LaBO3 (Pnma): calculated and measured properties

### Volume
| source | value | notes |
|---|---|---|
| SevenNet-0 (machine-learned potential) | 12.66 Å³/atom | calculated |
| GGA-PBEsol | 12.12 Å³/atom | calculated |
| r²SCAN | 12.4 Å³/atom | calculated |
| GGA-PBE | 12.65 Å³/atom | calculated |
| r2SCAN+rVV10 | 12.24 Å³/atom | calculated |
| HSE06 | 12.37 Å³/atom | calculated |
| SevenNet-l3i5 (machine-learned potential) | 12.63 Å³/atom | calculated |
| HSE06+D3 | 12.02 Å³/atom | calculated |
| expt. | 12.52 Å³/atom | diffraction |
| expt. | 12.39 Å³/atom | 296 K, diffraction |

### Static dielectric constant
| source | value | notes |
|---|---|---|
| HSE06 | 14.6 | calculated |
| r²SCAN | 14.1 | calculated |
| r2SCAN+rVV10 | 13.4 | calculated |
| expt. | 11.8 | ceramic, at about 15 GHz, sintered at 1300 C |
| expt. | 12.5 | ceramic, at microwave frequency |